Ga3N2P in P63mc, C substituting for N (site 1 of 2), 25% C
functional: r2SCAN
density of states within about 0.4 eV of the Fermi level: 0.122 states/eV per atom

B1 P1 S4 in I222, +2.4% biaxial strain in the (001) plane
functional: rev-vdW-DF2
remark: doubtful
lattice constant c: 8.466 Å
experiment: B1 P1 S4 (I222): a = 5.25, b = 5.6, c = 9.04 Å (diffraction, on the paper's own axes)

Al3 Ga6 In2 P12 Sb1 in C2
functional: PET-OMAD-S (machine-learned potential)
bulk modulus: 72 GPa

Ge1 Sb2 Sn1 Te5 in Cm
functional: PBEsol
lattice constant a: 13.49 Å
lattice constant b: 6.100 Å
lattice constant c: 9.490 Å
density: 6.371 g/cm³
mean distance to the nearest neighbour: 2.905 Å
β of the conventional cell: 134.3 °
experiment: Ge1 Sb2 Sn1 Te5 (trigonal, P-3m1): density 6.46 g/cm³ (X-ray density)

Al4 As1 Ga1 P4 in Cm, (010) face, d$_{slab}$ = 3.9 Å
functional: MACE-MPA-0 (machine-learned potential)
surface energy: 0.71 J/m2

B2 Cr1 Fe4 Si1 in I4/mcm
functional: TPSS
computed band gap: 0.00 eV

gamma-TeO$_{2}$ in P2$_{1}$2$_{1}$2$_{1}$, (001) face, d$_{slab}$ = 17.6 Å
functional: HSE06@PBE
computed band gap: 4.19 eV
experiment: bulk TeO2 (α, P41212): optical gap 3.75 eV

O5 Ta2 in Cmmm, (010) face, d$_{slab}$ = 6.6 Å
functional: PBE0@PBE
computed smallest direct gap: 5.387 eV
experiment: bulk O5 Ta2 (Amm2): band gap 4.0 eV (powder, diffuse reflectance)

Al1 B2 N3 in Cc, (010) face, d$_{slab}$ = 8.0 Å
functional: r2SCAN
electron affinity: 2.49 eV

RuRh in R-3m, (11-20) surface, 8.1 Å film
functional: PW91
computed band gap: 0.00 eV

S5 Se1 W3, neutral missing S atom (site 5 of 5) in a sheet, simulation box of 27 atoms
functional: PBEsol
remark: doubtful
electron affinity: 4.20 eV

Li1 Zn1 in P4/mmm, neutral missing Li atom, simulation box of 32 atoms
functional: PBEsol
density of states within about 0.4 eV of the Fermi level: 0.315 states/eV per atom